When Al4PAs3 in #25 is calculated with DFT-HSE06, the calculated minimum direct band gap is 2.134 eV.
When LiNbO2 in P63/mmc (+1% biaxial strain in the (11-20) plane) is calculated with HSE06@PBE, the calculated minimum direct band gap is 2.310 eV.
We ran DFT-r2SCAN on ZnSnP2 (zinc tin phosphide) in #122 (lattice parameters set to ZnSnAs2 values) and found that its calculated minimum direct band gap is 0.672 eV. When unstrained ZnSnP2 (chalcopyrite, I-42d) is measured, the band gap is 1.45 eV.
We ran HSE06@PBE on Lu2Ge2O5 in #164 (at a pressure of 1.5 GPa) and found that its calculated minimum direct band gap is 1.868 eV.
We ran DFT-PBEsol on Li3Sb (lithium antimonide) in #225 (biaxially strained by -2.4% in the (111) plane) and found that its calculated minimum direct band gap is 2.482 eV. In the lab, Li3Sb (Fm-3m) shows a smallest direct gap of 3.1 eV (film, optical).
When In2Ge2O7 (indium germanate) in #227 (at a pressure of 6 GPa) is calculated with GLLB-SC, the calculated minimum direct band gap is 3.632 eV. Measurements on In2Ge2O7 (C2/m) at ambient pressure find a band gap of 4.43 eV.
We ran PW91 on Mg5Zn3S8 in R3m and found that its calculated minimum direct band gap is 1.056 eV.
When KMgSb in P4/nmm is calculated with HSE06@PBE, the calculated minimum direct band gap is 1.845 eV.
We ran revPBE on Ga6P5As in #156 and found that its calculated minimum direct band gap is 0.938 eV.
When MoHfLi2O6 in #146 (biaxially strained by -0.8% in the (0001) plane) is calculated with DFT-r2SCAN, the calculated minimum direct band gap is 3.507 eV.
We ran DFT-PBEsol on SnZnSc2O6 in #187 and found that its calculated minimum direct band gap is 0.559 eV.
We ran GW (G₀W₀@PBE) on BeCd2S3 in #156 and found that its calculated minimum direct band gap is 2.586 eV.